Au2F8Zn (space group C2/m, #12) | rVV10 | cell volume per atom 14.1 Å³ per atom [observed: Au2F8Zn (P21/c): volume 14.07 Å³/atom (diffraction)]
hexagonal diamond Si (space group P63/mmc), +1.5% biaxial strain in the (10-10) plane | WC | cell volume per atom 20.5 Å³ per atom [observed: unstrained Si (Fd-3m): volume 20.02 Å³/atom (298 K, diffraction)]
Al4As3In2P3 (space group P3m1, #156) | r²SCAN+D4 | cell volume per atom 23.2 Å³ per atom
ordered AgAlS0.5Se1.5 (space group C2, #5), +3.6% uniaxial strain along [100] | DFT-LDA | cell volume per atom 22.7 Å³ per atom
Heusler Co2MnSi, -0.5% biaxial strain in the (001) plane | PET-OMat-S (machine-learned potential) | cell volume per atom 11.1 Å³ per atom [observed: unstrained Co2MnSi (Fm-3m): volume 11.09 Å³/atom (diffraction)]
HfInZnZr (space group I4/mmm, #139) | r2SCAN meta-GGA | cell volume per atom 19.8 Å³ per atom
Ag2Ti (space group P6/mmm, #191) | MS2 | cell volume per atom 16.6 Å³ per atom
CHf2NNb2 (space group Cmmm, #65) | DFT (PBEsol) | cell volume per atom 14.5 Å³ per atom
Ge4PbSn (space group Cm, #8) | DFT (PBEsol) | cell volume per atom 27.4 Å³ per atom
ZrNbAlGa3 (space group R3m) | r2SCAN meta-GGA | cell volume per atom 16.2 Å³ per atom
B4Nb3 (space group Immm, #71), -1.6% biaxial strain in the (100) plane | r²SCAN+SOC | cell volume per atom 10.2 Å³ per atom [observed: unstrained B4Nb3 (Immm): volume 10.97 Å³/atom (diffraction)]
La4BiSbO4 (space group Cmmm) | vdW-DF-C09 | cell volume per atom 22.7 Å³ per atom